DFT results

| Crystal | Space group | Case | experiment | Functional | Remark | Result |
|---|---|---|---|---|---|---|
| VNbO4 | P2/c | (001) slab, 7.5 Å thick film | - | HSE06 | - | computed band gap 2.56 eV |
| Au2AgInSb | P3m1 | (11-20) slab, 6.4 Å thick film | - | HSE06 | - | E_vac − E_F 4.50 eV |
| In6NPAs4 | C2 | neutral V_{In} defect (site 2 of 3), 36-atom simulation cell | - | HSE06 | - | computed E_gap (HOMO-LUMO) 0.000 eV |
| Sr4CaCdN2Bi2 | P4/mmm | - | - | r2SCAN | - | K_0 53 GPa |
| Ti2Co3Ni | R-3m | Mn_{Ti} defect, 1 of 8 replaced | - | SOGGA | - | density of electronic states g(E) within roughly 0.4 eV on either side of the Fermi level 1.330 states/eV per atom; spin polarisation near the Fermi level -27.32 %; total spin moment per cell 13.33 μB; highest spin magnetic moment among all atomic sites 3.356 μB |
| FeNi6Ag | P4/mmm | Cr_{Fe} defect, 1 of 4 replaced | - | PBEsol | - | lattice constant a 3.561 Å; unit-cell edge length c 7.091 Å; ⟨d_NN⟩ (dopant site, 12-fold coordination) 2.455 Å; change in cell volume per atom -0.086 % |
| TaWMo2 | - | film with its surfaces parallel to the (010) planes, slab thickness of about 9 Å, indexed in the ordered cell, Mo atoms nearest the surface replaced with Ru | - | r2SCAN | - | E_vac − E_F 4.61 eV |
| SrAu4Sn | F-43m | - | - | r2SCAN+D3(BJ)-ATM | - | computed E_gap (HOMO-LUMO) 0.000 eV |
| ZrTeHI | - | Sb_{Te} defect in a sheet, 1 of 9 replaced | - | HSE06 | doubtful | valence band maximum below the vacuum level 4.33 eV |
| GaAl6Sb7 | R3m | neutral Ga_{Sb} defect (site 2 of 7), 42-atom simulation cell | - | HSE06 | doubtful | computed width of the largest electronic gap close to E_F 0.695 eV |
| zirconium diselenide | P-6m2 | ultrathin sheet, 3-layer | ZrSe2 (P-3m1): electron affinity 5.02 eV ((001) face, photoemission threshold minus known band gap) | rev-vdW-DF2 | doubtful | E_vac − E_CBM 5.75 eV |
| ScRuAl5 | P4/mmm | Au_{Ru} defect, 1 of 4 replaced | - | PBEsol+DMFT | - | largest persistent d-electron local moment in the paramagnet 0.051 μB; largest unscreened (instantaneous) d-shell local moment 1.343 μB |
| Ba7Sr4Ca | P-3m1 | - | - | r2SCAN | - | lattice constant a 6.962 Å; unit-cell edge length c 17.05 Å; ρ 3.136 g/cm³; average distance from each atom to its closest neighbor 4.217 Å; shortest interatomic distance 4.190 Å |
| Pd6Zn2B | Fm-3m | - | - | PBEsol | - | Poisson's ratio from the Hill-averaged bulk and shear moduli 0.368; longitudinal acoustic velocity (polycrystalline average) 4.896 km s⁻¹; transverse elastic wave velocity in the polycrystal 2.240 km s⁻¹; Θ_D (elastic) 313.7 K |
| In2Si2O7 | C2/m | - | - | DSH | - | computed width of the largest electronic gap close to E_F 6.479 eV; computed E_gap (HOMO-LUMO) 6.479 eV |
| ordered MoSe0.5Te1.5 | C2/m | - | - | rev-vdW-DF2 | - | E_f -0.35 eV atom⁻¹ |